Calculated properties

With r2SCAN, we obtain for monoclinic BaB8O6 [C2/m] (temperature: 300) a lattice thermal conductivity along the most conductive direction at 300 K (BTE, r2SCAN) of 5.71 W m-1 K-1, a minimum over directions of the r2SCAN lattice thermal conductivity (LTC) at 300 K of 1.81 W m-1 K-1, a r2SCAN anisotropy ratio (max/min) of the lattice thermal conductivity κ_L at 300 K of 3.2, a lattice contribution to the thermal conductivity at 300 K (directional average, single isotope per element, r2SCAN + BTE) of 4.32 W m-1 K-1, a r2SCAN average phonon linewidth-to-frequency ratio at 300 K of 4.1 % and a ratio of coherence conductivity κ_c to total lattice thermal conductivity κ_L at 300 K (BTE with the r2SCAN functional) of 10 %. With HSE06, we obtain for monoclinic WO3 [P21/c] a calculated band-gap energy of 2.93 eV. In experiments on it, the band gap is 2.7 eV (n-type). With r²SCAN+rVV10, we obtain for trigonal Mg9Se8I2 [P-3m1] an exfoliation energy of 14.9 meV/Å². With r2SCAN, we obtain for rhombohedral Ti2MoP2H2 [R-3m] a magnetic moment per atom of 0.00 μB/atom. With r2SCAN, we obtain for orthorhombic scandium chromium silicide (Sc2Cr3Si4) [Pnma] a D_calc of 4.52 g/cm^3, a decomposition energy (negative if stable) of 11 meV per atom, an E_coh of 4.65 eV per atom and a N(E_F) of 0.41 per eV per atom. Calculations on orthorhombic silver copper selenide (AgCuSe) [Cmcm] with HSE06, of the electrons alone, at long wavelengths yield a birefringence magnitude of 0.342 and a n of 2.840. Calculations on rhombohedral potassium lutetium oxide (KLuO2) [R-3m] with r2SCAN yield a D_calc of 6.72 g/cm^3, a decomposition energy (negative if stable) of -166 meV per atom and an E_coh of 5.73 eV per atom. Calculations on rhombohedral nickel indium selenide (Ni3In2Se2) [R-3m] with r²SCAN+rVV10 yield a magnetic moment per atom of 0.00 μB/atom. With HSE06, we obtain for monoclinic lithium cadmium oxide (Li5CdO3) [P2/m] a calculated lowest direct bandgap of 2.06 eV, a D_calc of 3.38 g/cm^3 and a decomposition energy (negative if stable) of 41 meV per atom. Calculations on CsTaO3 [Fd-3m] with r2SCAN yield a D_calc of 7.52 g/cm^3, a decomposition energy (negative if stable) of 73 meV per atom and an E_coh of 6.22 eV per atom. Calculations on hexagonal Th-Ru-Al compound Th3Ru2Al4 [P-6] with r2SCAN yield a total solar absorptance of a smooth, flat surface of 39 %, a plasmonic FOM (−Re ε/Im ε) at 800 nm of 0.00, a power reflection coefficient at 800 nm of 60 % and a light transmittance τ_v of a layer of thickness 10 nm under daylight illumination of 18 %. With r2SCAN, we obtain for dehydrated K-natrolite (K2Al2Si3O10) a ν of the strongest IR band within 770–1250 cm⁻¹ of 957 cm⁻¹, a strength of the most intense infrared absorption line from 770 to 1250 cm⁻¹, normalised to the whole-spectrum total of 14 %, an integrated molar absorption coefficient of the strongest IR line from 770 to 1250 cm⁻¹ of 1426 km/mol per formula unit and a volume-normalised total infrared band strength in the range 770–1250 cm⁻¹ of 25.28 km/mol per Å³. With HSE06+D3, we obtain for rhombohedral indium gallium telluride (InGaTe2) [R3m] a calculated lowest direct bandgap of 0.87 eV, a D_calc of 5.86 g/cm^3 and a decomposition energy (negative if stable) of 24 meV per atom. Calculations on orthorhombic Lu2S2BrCl [Pmm2] with r²SCAN+D4 yield a formation enthalpy of -2.36 eV per atom. With HSE06, we obtain for K2LiYF6 [Fm-3m] a calculated lowest direct bandgap of 8.99 eV, a D_calc of 3.17 g/cm^3 and a decomposition energy (negative if stable) of 52 meV per atom. Calculations on orthorhombic hafnium sulfide (HfS2) [Pnma] with r²SCAN+rVV10 yield a minimum optical vibrational frequency of 49 cm⁻¹ and a max. Gamma-point phonon frequency (incl. LO/TO splitting) of 374 cm⁻¹. Calculations on orthorhombic BiSeI [Pnma] with r²SCAN+rVV10 yield a cell volume per atom of 33.0 Å³ per atom. In experiments on it, the volume is 32.34 Å³/atom (293 K, diffraction). With r2SCAN, we obtain for orthorhombic Sr-Pd-Ag compound SrPd2Ag3 [Amm2] a D_calc of 8.53 g/cm^3, a decomposition energy (negative if stable) of -11 meV per atom and a N(E_F) of 0.27 per eV per atom. With r2SCAN, we obtain for monoclinic rubidium vanadium oxide (Rb2V4O11) [P2] a D_calc of 3.36 g/cm^3 and an E_coh of 5.55 eV per atom. With PBE, we obtain for Mn5Si3-type Y5Si3 a cell volume per atom of 24.7 Å³ per atom. With r²SCAN+rVV10, from the Fermi surface, we obtain for hexagonal praseodymium niobium antimonide (Pr3NbSb5) [P63/mcm] a ⟨ħω_p⟩ of 2.89 eV. With r2SCAN, we obtain for HfTa12O29 [I-4m2] a calculated band-gap energy of 0.00 eV. Calculations on orthorhombic vanadium molybdenum boride (VMoB3) [Cmcm] with r2SCAN yield a hyperbolic bandwidth of 0.00 eV, a chroma in the L*a*b* color space of 9, a color coordinate L* of 79, an a* (CIE 1976 L*a*b*) of 3, a b* value of 9 and a minimum plasma energy over polarizations of 4.21 eV. With an independent-particle absorption spectrum (r²SCAN, shifted to LDA's gap), we obtain for trigonal calcium indium sulfide (CaIn2S4) [P-3m1] (gap: own, wavelength: 589, thickness: 500) a calculated offset of the absorption edge above E_g of 0.93 eV, a spread in the absorption edge across light polarizations of 0.73 eV, an optical absorption coefficient α at 589 nm of 2.37 per μm and a photovoltaic efficiency limit for an absorber thickness of 500 nm of 6.6 %.